Computed values

CaSe2 in I4/mmm, +3% uniaxial strain along [001], other dimensions held by rVV10 (remark: without LO-TO splitting) -> highest optical phonon frequency at Γ 234 cm^-1
NbCrHfN3 in I4mm by DFT (PBE) -> near-Fermi-level density of states (DOS, window half-width ≈ 0.2 eV) 0.393 states/eV per atom, spin polarisation in the vicinity of the Fermi level 7.39 %, maximum spin magnetic moment on a single atom 2.436 μB, intraband plasma frequency ωp (isotropic average) 6.162 eV, free-carrier plasma energy in the ab plane 7.393 eV, direction-averaged resistivity scaling figure of merit (ρ0λ) 9.271 10⁻¹⁶ Ω m²
6H-SiC in P63mc, started as P63mc (form 2) by TPSS -> calculated bandgap 2.15 eV; vs measured: band gap 2.9 eV (6H, 300 K, indirect)
Zn2Hg3BeS6 in Cm by r2SCAN meta-GGA -> conduction-band effective mass 0.13 m0
PdPtSe4 in P2_1/c, -1% biaxial strain in the (001) plane by rev-vdW-DF2 -> lattice constant a 5.864 angstrom, unit-cell parameter b 7.713 angstrom, unit-cell edge length c 5.813 angstrom, density ρ 7.799 g/cm³, average nearest-neighbor distance 2.442 angstrom, minimum first-shell distance around Se 2.435 angstrom
fcc Ti, -1.5% biaxial strain in the (110) plane by GFN1-xTB (tight binding) -> atomic volume 18.0 Å3/atom; vs measured: unstrained Ti (P63/mmc): volume 17.66 Å³/atom (diffraction)
ZnMnCaF6 in P-31c by r2SCAN meta-GGA -> maximum spin magnetic moment on a single atom 4.620 μB
ordered Ga0.5Al0.5P in R3m, +3% uniaxial strain along [1-100] by PBE+SOC (remark: doubtful) -> conduction-band effective mass 0.14 m0
PbSn3Ga4 in I-42m, at 1.5 GPa by DFT (PBEsol) -> near-Fermi-level density of states (DOS, window half-width ≈ 0.2 eV) 0.479 states/eV per atom
WS3 in Pm-3m, +3% biaxial strain in the (001) plane by r2SCAN meta-GGA -> atomic volume 26.6 Å3/atom
zinc-blende CuCl in F-43m by DFT (PBE) -> Hill-averaged shear modulus GH 10.35 GPa, Hill Young's modulus EH 29.01 GPa, total energy per atom referenced to the wurtzite (B4) structure -1.24 meV atom⁻¹, ν_VRH 0.402, longitudinal wave speed cL in a polycrystal 3.924 km/s; vs measured: shear modulus 8.9 GPa, Young's modulus 24.8 GPa, Poisson's ratio 0.396 (zincblende, Hill average from single-crystal stiffnesses, ultrasonic pulse), longitudinal speed of sound 3.512 km/s (zincblende, Hill average from single-crystal stiffnesses, ultrasonic pulse)
AgCuO4 in Amm2, at 7.5 GPa by PET-MAD-S 1.6 (machine-learned potential) -> atomic volume 9.7 Å3/atom
ordered Mg0.5Zn0.5O in R-3m, -1.6% uniaxial strain along [1-100] by DFT (PBEsol) (remark: without LO-TO splitting) -> highest optical phonon frequency at Γ 541 cm^-1
monoclinic ZrO2 in P2_1/c by PET-OMat-S (machine-learned potential) -> bulk modulus 191 GPa; vs measured: bulk modulus 210 GPa (ZrO2 type, 7-coordinated)
TaWS4, sheet, +1.5% uniaxial strain in its plane, at right angles to a shortest lattice vector by r2SCAN meta-GGA -> lowest zone-centre optic mode frequency (negative when imaginary) 114.7 cm^-1
In6SbAs5 in P3m1, -2% uniaxial strain along [0001] by r2SCAN meta-GGA -> atomic volume 29.3 Å3/atom